With r²SCAN, we obtain for Rh5Zn6 (Immm) a mean Bader basin volume V_Bader of Rh of 16.8 Å^3 and a mean Bader basin volume V_Bader of Zn of 11.9 Å^3.

Calculations on BaZnOSe (Cmcm) with r2SCAN shifted to the HSE06 gap yield a long-wavelength refractive index of 2.23, an electronic dielectric constant of 4.98, a refractive index at a wavelength of 589 nm of 2.33, a birefringence Δn at long wavelengths of 0.178, a Δn at 589 nm of 0.221 and a Vd of 17.

With r2SCAN+rVV10, we obtain for potassium silver neptunium chloride (K2AgNpCl8) (P2/m) a silver site moment of -0.37 μ_B and a neptunium site moment of 2.80 μ_B.

In the lab, Sr2LaMn2O7 (bilayer Ruddlesden-Popper, tetragonal, type-A AFM, I4/mmm) shows an ordered moment of 2.63 μB (for Mn, 20 K, single crystal neutron diffraction). Calculations on Sr2LaMn2O7 (I4mm) with HSE06 yield a size of the largest magnetic moment inside any manganese atomic sphere of 3.11 μ_B.

Calculations on AuAsTe (Cm) with r2SCAN+rVV10 yield a shortest As–As bond length of 2.47 angstrom, a shortest Au–As bond length of 2.54 angstrom and a shortest Au–Te bond length of 2.72 angstrom.

Calculations on mercury gallium chloride (Hg2GaCl) (P2_1/m) with r2SCAN+rVV10 yield a mean Bader basin volume V_Bader of Hg of 26.5 Å^3, a mean Bader basin volume V_Bader of Ga of 20.1 Å^3 and a mean Bader basin volume V_Bader of Cl of 27.4 Å^3.

Calculations on Nb5B6 (Cmmm) with r²SCAN yield a compression modulus of 280 GPa.

Calculations on intermetallic LaY2Rh (Cmcm) with r²SCAN yield a plasma energy of 2.41 eV, a vF,rms of 2.38 ×10⁵ m/s, an electrical resistivity times electron MFP of 22.2 ×10⁻¹⁶ Ω m², a lowest Drude plasma frequency of 1.98 eV, a maximum plasma frequency of 2.80 eV and a product of bulk resistivity and mean free path (ρ0λ) along the optimal axis of 16.8 ×10⁻¹⁶ Ω m².

With r²SCAN, we obtain for SrCu2GeSe4 (Ama2) a Vzz at the Sr nucleus of 3.23 ×10²¹ V/m², a (Vxx − Vyy)/Vzz at the Sr site of 0.37, a size of the Sr NMR quadrupolar coupling CQ of 23.8 MHz, a position of the highest-frequency peak in the strontium NQR spectrum of 3.93 MHz, a Vzz at the Cu nucleus of -1.95 ×10²¹ V/m² and a (Vxx − Vyy)/Vzz at the Cu site of 0.75.

Calculations on rhodium niobium selenide (RhNb3Se6) (P6_322) with r²SCAN yield a per-atom electron population of the occupied Rh(4d) states of 8.1, a barycentre of the filled part of the Rh 4d band referenced to the Fermi energy of -3.05 eV, a per-atom electron population of the occupied Nb(4d) states of 4.2, a barycentre of the filled part of the Nb 4d band referenced to the Fermi energy of -3.06 eV, a per-atom electron population of the occupied Se(4p) states of 4.3 and a barycentre of the filled part of the Se 4p band referenced to the Fermi energy of -4.10 eV.

With r²SCAN, we obtain for intermetallic Ti4VRh3 (I4/mmm) a shortest Ti–Rh bond length of 2.65 angstrom and a shortest Ti–V bond length of 2.65 angstrom.

With r2SCAN+rVV10 shifted to the HSE06 gap, we obtain for LaPtI (P-3m1) an ordinary index no at 589 nm (E ⊥ c) of 2.43 and a refractive index nc at 589 nm of 2.81.

Calculations on CsLiPaTe3 (P21/m) with r2SCAN+rVV10 shifted to the HSE06 gap yield an index of refraction at 27° to the a-axis for a wavelength of 589 nm of 2.27, a refractive index at 589 nm at 52° to the c axis of 2.50 and a refractive index for 589 nm light polarised at an angle of 28° to the b-axis of 2.51.

Calculations on Ca2Cu4SnSb3 (P-4m2) with r²SCAN yield a total DOS at the Fermi energy calculated with SOC of 0.28 per eV per atom.

Calculations on hafnium zirconium nitride (Hf3ZrN) (Immm) with r²SCAN yield a shortest Hf–N bond length of 2.21 angstrom and a shortest Zr–N bond length of 2.26 angstrom.

Calculations on molybdenum iron zinc nitride (MoFe2ZnN) (P4/mmm) with r²SCAN yield a per-atom electron population of the occupied Mo(4d) states of 5.5, a barycentre of the filled part of the Mo 4d band referenced to the Fermi energy of -2.83 eV, a per-atom electron population of the occupied Fe(3d) states of 6.7, a barycentre of the filled part of the Fe 3d band referenced to the Fermi energy of -2.95 eV, a per-atom electron population of the occupied Zn(3d) states of 9.9 and a barycentre of the filled part of the Zn 3d band referenced to the Fermi energy of -7.45 eV.